Simulation summary

GGA-PBEsol gives AlTaO<sub>4</sub> (aluminum tantalate) in I-4m2 (on the lattice of ScTaO4) (remark: without LO-TO splitting) a top optical phonon of 606 cm-1.

EAM (force field) predicts that hexagonal close-packed silver (remark: without LO-TO splitting) has a top optical phonon of 169 cm-1.

GGA-PBEsol gives InSc<sub>2</sub>N<sub>3</sub> in I4/mmm (-2.25% uniaxial strain along [001]) (remark: without LO-TO splitting) a top optical phonon of 607 cm-1.

As measured, Al2O3 (corundum, R-3c) has a highest zone-centre phonon of 751 cm⁻¹ (ceramic, Raman backscattering). GGA-PBE gives Al<sub>2</sub>O<sub>3</sub> (alumina) in R-3 (remark: without LO-TO splitting) a top optical phonon of 713 cm-1.